Computed values

With SevenNet-l3i5 (machine-learned potential), we obtain for SrMgF4 (Cmc2_1) a mean atomic volume of 14.0 Å³ per atom. In experiments on SrMgF4 (P21), the volume is 13.20 Å³/atom (150 K, diffraction).
With MACE-MPA-0 (machine-learned potential), we obtain for chalcopyrite MgSiP2 (I-42d) a mean atomic volume of 21.2 Å³ per atom. When MgSiP2 (I-42d) is measured, the volume is 20.65 Å³/atom (diffraction).